Ca(N3)2 (Fddd) was studied in DFT (r2SCAN), where its volume equals 13.2 Å³/atom.
Within DFT (PBE), Ta$_5$BAs$_3$ (P6$_3$/mcm, hexagonal) is found to have a volume of 15.6 Å³/atom.
LiYNi$_2$P$_2$ (lithium yttrium nickel phosphide) (P-3m1, trigonal) was studied in DFT (PBE), where its volume equals 14.0 Å³/atom.
Ba4Mn3SiO12 (R-3m) was studied in DFT (r2SCAN), where its volume equals 12.4 Å³/atom.
Within r²SCAN+rVV10, K2Na2PdSe3 (Cmcm) is found to have a volume of 27.4 Å³/atom.
Within DFT (PBEsol), BaZnSi (barium zinc silicide) (P-6m2, hexagonal) is found to have a volume of 25.7 Å³/atom. Measurements on BaZnSi (P63/mmc) find a volume of 26.90 Å³/atom (diffraction).
Th3P4-type U3As4 (I-43d) was studied in DFT (r2SCAN), where its volume equals 22.8 Å³/atom.
Within r²SCAN+rVV10, La$_4$BiO$_4$I (Pmmn, orthorhombic) is found to have a volume of 22.8 Å³/atom.
sodium orthostannate (P-1, triclinic) was studied in DFT (PBE), where its volume equals 15.6 Å³/atom. Experimentally, Na4SnO4 (P-1) has a volume of 15.05 Å³/atom (293 K, diffraction).
Within DFT (r2SCAN), NbVMoO$_8$ (niobium vanadium molybdenum oxide) (Cm, monoclinic) is found to have a volume of 13.5 Å³/atom.
Within DFT (r2SCAN), Ac$_2$MnTcO$_6$ (actinium manganese technetium oxide) (Pmna, orthorhombic) is found to have a volume of 13.3 Å³/atom.
EuGd$_2$S$_4$ (europium gadolinium sulfide) (I-42d, tetragonal) was studied in DFT (PBE), where its volume equals 22.0 Å³/atom.
scandium monoboride (Pm-3m, cubic) was studied in DFT (r2SCAN), where its volume equals 13.0 Å³/atom.
Within DFT (r2SCAN), TlBCl4 (I41/amd) is found to have a volume of 29.4 Å³/atom.
Within DFT (PBE), chromium(II,III) fluoride (C2/c, monoclinic) is found to have a volume of 13.7 Å³/atom. Experiment gives Cr2F5 (C2/c) a volume of 12.85 Å³/atom (diffraction).
Mn4WN5 (P63/mmc) was studied in DFT (r2SCAN), where its volume equals 9.6 Å³/atom.
Tb$_3$SnN (terbium tin nitride) (Pm-3m, cubic) was studied in DFT (r2SCAN), where its volume equals 22.2 Å³/atom.
Within DFT (PBE), SiB$_3$O$_6$ (C2, monoclinic) is found to have a volume of 29.3 Å³/atom.
Within DFT (r2SCAN), LaNiH$_8$ (lanthanum nickel hydride) (P6$_3$/mmc, hexagonal) is found to have a volume of 7.2 Å³/atom.
HgUF$_6$ (mercury uranium fluoride) (P4$_2$/m, tetragonal) was studied in r²SCAN+U, where its volume equals 14.5 Å³/atom.
the Y-Fe-Ir compound Y$_2$FeIr$_3$ (P6$_3$/mmc, hexagonal) was studied in DFT (r2SCAN), where its volume equals 17.6 Å³/atom.
Within HSEsol, Y$_4$Ge$_2$BrCl$_3$ (R3m, rhombohedral) is found to have a volume of 27.8 Å³/atom.
CsRe(PO4)2 (P-3) was studied in DFT (r2SCAN), where its volume equals 15.8 Å³/atom.
Within PBE0, strontium hafnate (R-3c, rhombohedral) is found to have a volume of 13.7 Å³/atom.
YCo$_2$B$_6$ (yttrium cobalt boride) (Immm, orthorhombic) was studied in DFT (PBE), where its volume equals 8.9 Å³/atom.
Within r²SCAN+U, NiCrF$_6$ (nickel chromium fluoride) (R-3, rhombohedral) is found to have a volume of 11.7 Å³/atom.
HgB2S4 (I-4) was studied in DFT (r2SCAN), where its volume equals 17.3 Å³/atom.
CsAuC$_2$ (cesium gold carbide) (P4$_2$/mmc, tetragonal) was studied in hybrid DFT (HSE06), where its volume equals 30.9 Å³/atom.
Within DFT (r2SCAN), RuRhH6 (Imm2) (no spin) is found to have a volume of 6.7 Å³/atom.
Within r²SCAN+rVV10, vanadium(III) oxyfluoride (P4$_1$2$_1$2, tetragonal) is found to have a volume of 10.8 Å³/atom.
Within r²SCAN+rVV10, LiHfI$_4$ (lithium hafnium iodide) (P-1, triclinic) is found to have a volume of 33.1 Å³/atom.
the Au-Tl-In compound Au$_3$TlIn$_8$ (Pm-3m, cubic) was studied in DFT (r2SCAN), where its volume equals 25.3 Å³/atom.